First-principles data

formula; space group; system; theory; remark; result; experimental value
NbWGeSi₃; P4mm, #99; neutral silicon-on-niobium antisite, 24-atom cell; AM05; -; density of states within about 0.4 eV of the Fermi level 0.326 states/eV per atom; -
Ca2TiRh4As3; P-4m2; Pb substituting for As (4-fold site), 1 in 9; LDA; doubtful: it includes the strain energy of another functional's geometry; substitution energy 1.81 eV; -
Au₅Ag₂; C2/c, #15; -; PET-MAD-S 1.6 (machine-learned potential); without LO-TO splitting; highest zone-center phonon frequency 143 cm⁻¹; -
(111)-oriented L12 Ni₃Ge surface; -; 10.2 Å film; r2SCAN; -; density of states within about 0.2 eV of the Fermi level 1.061 states/eV per atom; -
Sc3Ni2Ga; P4/mmm; -; PBEsol; -; density of states within about 0.4 eV of the Fermi level 0.670 states/eV per atom; -
Ag₇In; Fm3̄m, #225; indium-site lead, 1 in 4; HSE06; -; density of states within about 0.4 eV of the Fermi level 0.208 states/eV per atom; -
MgSnPAs; I2₁2₁2₁, #24; tin-site indium, 1 in 8; PBEsol; -; substitution energy 0.61 eV; -
(0001)-oriented 9R copper surface; -; 12.4 Å film; PBEsol; -; computed band gap 0.00 eV; bulk Cu (Fm-3m): band gap = 0 eV (a metal, no gap)
(001)-oriented SbP₅ surface; P2₁/m, #11; 16.3 Å film; HSE06; doubtful: it includes the strain energy of another functional's geometry; surface energy 0.31 J/m²; -
Au₄In₃Sb; Pmm2, #25; -; LDA; doubtful: it includes the strain energy of another functional's geometry; formation energy -0.17 eV per atom; -
Li2CoSnS4; Pc; Bi substituting for Co, 1 in 4; vdW-DF2; -; "net spin moment of the cell 8 μB; largest spin moment on one atom 2.205 μB"; -
(100)-oriented BaAg₂SnS₂Se₂ surface; C2, #5; 4.1 Å film; HSE06; -; surface energy 0.25 J/m²; -
HfNb₅Mn₄Ru₂; I4mm, #107; close pair; PET-OMat-S (machine-learned potential); -; interaction energy of the pair (negative for attraction) -0.282 eV; -
L12 TiIr₃; Pm3̄m, #221; iridium-site tungsten, 1 in 24; PBEsol; -; substitution energy 1.06 eV; -
CsNa₂Bi; R3̄m, #166; neutral missing cesium atom, 32-atom cell; r2SCAN; -; "mean outward shift of the defect site's first shell of neighbours -0.070 Å; largest shift of a host atom 0.329 Å"; -
Sn₂HfF₈; -; tin-site gallium in a sheet, 1 in 8; r2SCAN; -; substitution energy 1.01 eV; -
(110)-oriented ZrAu₂Al surface; Fm3̄m, #225; 4.6 Å film; r2SCAN; -; "mean distance to the nearest neighbour 2.786 Å; distance between the film's outermost nuclei 2.721 Å; shortest distance between two atoms 2.734 Å"; -
half-Heusler NaCdAs; -; -; r2SCAN+rVV10; -; volume 23.1 Å³ per atom; NaCdAs (Pnma): volume = 22.71 Å³/atom (diffraction)
Sr₂LuWO₆; C2/m, #12; neutral missing strontium atom, 30-atom cell, from the pure elements; PBEsol; -; formation energy 2.15 eV; -
Cd2OSe; Pnma; -; r2SCAN; -; computed band gap 0.00 eV; -
Y₃Ru₂Al₉; Immm, #71; neutral missing ruthenium atom, 28-atom cell, from the pure elements; r2SCAN+rVV10; doubtful: it includes the strain energy of another functional's geometry; formation energy 2.49 eV; -
CaLa2Ag6; P6/mmm; -; r2SCAN; -; "lattice constant a 8.255 Å; lattice constant c 3.731 Å"; -
ScMnSi; P4/nmm; -; HSE06; -; net magnetic moment 1.02 μB per atom; -
Au₂SnSb₂; R3̄m, #166; -; PBEsol; -; "density of states within about 0.2 eV of the Fermi level 0.493 states/eV per atom; shear modulus (Hill average) 19.47 GPa; Young's modulus (Hill average) 54.28 GPa; elastic constant C11 117.1 GPa; elastic constant C12 65.78 GPa; elastic constant C13 76.65 GPa"; -